Computed values

formula  space group  case  method  result  expt.
LaYSc2O6  #31  -  DFT-HSE06  calculated min. direct gap 6.118 eV  -
Ru6GeSi5  #47  neutral Va_{Ru} (14-fold site), 24-atom supercell, elemental reference states  PET-OMat-S (machine-learned potential)  E_f 2.09 eV  -
BaAl2S4  -  (100) film, about 8 Å thick (on the ordered crystal's own axes), with Te for the outermost S  HISS  EA 2.94 eV  -
TaSn2  #180  -  DFT-PBEsol  atomic volume 20.2 Å3/atom  TaSn2 (Fddd): volume = 22.04 Å³/atom (diffraction)